DFT results

We ran HSE06 hybrid DFT on PtNiCuAl3 in P3m1 (+2.4% uniaxial strain along [1-100]) and found that its calculated VBM–CBM gap is 0.00 eV.
When ErSeF in P4/nmm is calculated with HSE06 hybrid DFT, the N(E) within ~0.2 eV of EF is 1.201 states/eV per atom, the spin polarization near the Fermi level is -90.04 % and the maximum spin magnetic moment on a single atom is 2.738 μB.
We ran r2SCAN+rVV10 on Li5AgCu4 in Cmmm (-1.5% uniaxial deformation along [100]) and found that its N(E) within ~0.2 eV of EF is 0.292 states/eV per atom.
We ran PET-MAD-S 1.6 (machine-learned potential) on Mg5SSeTe3 in R3m (remark: without LO-TO splitting) and found that its ω_max(Γ) is 370 cm^-1.
When Li2ZnAsS4 in I-42m is calculated with PET-OMAD-S (machine-learned potential), the lowest ω_opt(Γ) (< 0 if imaginary) is 78.97 cm^-1.
We ran GGA-PBEsol on Y2C electride in R-3m and found that its lowest ω_opt(Γ) (< 0 if imaginary) is 134.9 cm^-1.
We ran HSE06 hybrid DFT on In2Ga2As2PSb in Cmm2 and found that its ΔHf is -0.32 eV atom⁻¹.
We ran rev-vdW-DF2 on Cd2AsAt in I-42d (remark: doubtful: it includes the strain energy of another functional's geometry) and found that its ΔHf is -0.26 eV atom⁻¹.
When MgAl2O4 spinel in Fd-3m (+2% uniaxial deformation along [110]) is calculated with MACE-MPA-0 (machine-learned potential), the cell volume per atom is 9.8 Å³/atom. In experiments on unstrained MgAl2O4 (Fd-3m), the volume is 9.45 Å³/atom (diffraction).
We ran GGA-PBEsol on SrCdS2O8 in R-3 and found that its static dielectric constant is 10.4.
When CuSnSeS2 in C2/m is calculated with DFT-LDA, the calculated VBM–CBM gap is 0.00 eV.
We ran EAM (force field) on Ag4Al in I4/m (remark: doubtful: it relaxed to a cell whose proportions differ from the given one's by over 8%) and found that its cell volume per atom is 17.5 Å³/atom.
When SrRu2GeP in I4mm is calculated with MS-PBEl, the ΔHf is -0.69 eV atom⁻¹.
We ran r2SCAN+D4 on AlB2P2As in I-4m2 (remark: doubtful) and found that its electron effective mass is 0.39 m₀.
When Ga4AlAsBi4 in R3m is calculated with GGA-PBEsol, the ΔHf is 0.03 eV atom⁻¹.
We ran RS-DDH+SOC on TlInCd2F4Cl2 in I4mm (external pressure of 1 GPa) and found that its calculated Eg^dir is 4.073 eV.
When Mn2Ge in P63/mmc ([0001], [11-20] shear strain component = +3%) is calculated with MACE-MPA-0 (machine-learned potential) (remark: without LO-TO splitting), the ω_max(Γ) is 249 cm^-1.
We ran r2SCAN meta-GGA on TaMo2Pt in Ama2 and found that its cell volume per atom is 16.1 Å³/atom.
We ran PBEsol+D3 on wurtzite BeTe in P63mc (+2.4% biaxial strain in the (0001) plane) and found that its calculated Eg^dir is 2.479 eV. In the lab, unstrained BeTe (zinc blende, F-43m) shows a smallest direct gap of 4.1 eV (300 K, optical reflection).
When Ag7Sn in Fm-3m (+1.5% biaxial strain in the (111) plane) is calculated with N12, the N(E) within ~0.2 eV of EF is 0.259 states/eV per atom, the energy relative to the unstrained structure is 4.204 meV atom⁻¹ and the avg. in-plane stress (+ = tension) is 2.483 GPa.
We ran r2SCAN meta-GGA on SrCaHf2N4 in P4mm (+0.8% biaxial strain in the (001) plane) and found that its energy relative to the unstrained structure is 1.395 meV atom⁻¹ and its avg. in-plane stress (+ = tension) is 1.714 GPa.
When YZr2Au in P4mm (constrained to the YZr2Ni lattice) is calculated with SCAN, the N(E) within ~0.2 eV of EF is 0.999 states/eV per atom and the average Fermi velocity is 2.415 10⁵ m/s.
We ran AM05 on NbSi5C6 in P3m1 and found that its N(E) within ~0.4 eV of EF is 0.205 states/eV per atom.
We ran HSE06 hybrid DFT on Nb5Pd in Cmmm and found that its cell volume per atom is 17.2 Å³/atom.
We ran SevenNet-l3i5 (machine-learned potential) on Mg4ZnO5 in I4/m and found that its ΔHf is -2.43 eV atom⁻¹.
When VCuPd2 in F222 is calculated with r2SCAN meta-GGA, the N(E) within ~0.4 eV of EF is 0.650 states/eV per atom, the spin polarization near the Fermi level is 57.55 %, the highest Γ-point phonon frequency of the simulation cell is 241.8 cm^-1 and the maximum spin magnetic moment on a single atom is 1.638 μB.
We ran r2SCAN meta-GGA on GaAlP2 in P-4m2 ((001)-plane biaxial strain: +0.5%) and found that its energy relative to the unstrained structure is 0.433 meV atom⁻¹ and its avg. in-plane stress (+ = tension) is 0.733 GPa.
When GaAl2As3 in I-4m2 (external pressure of 1 GPa) is calculated with evGW0@r2SCAN, the calculated VBM–CBM gap is 1.66 eV.
We ran r2SCAN meta-GGA on LiInAs in P-3m1 (remark: doubtful: the gap is so narrow that the bands may be inverted) and found that its directionally averaged hole effective mass (harmonic mean) is 0.085 m₀.
We ran PBEsol+DMFT on Ti2Ga in P-62m and found that its maximum long-time d-shell magnetic moment in the paramagnetic phase is 0.172 μB, its largest instantaneous d-shell magnetic moment is 1.669 μB and its quasiparticle mass renormalization is 1.218.
When K3La2TbS6 in C2/m is calculated with r2SCAN meta-GGA, the total magnetic moment per atom is 0.50 μB/atom.
When AuCu2Zn in P4/mmm is calculated with r2SCAN+SOC, the N(E) within ~0.2 eV of EF is 0.288 states/eV per atom.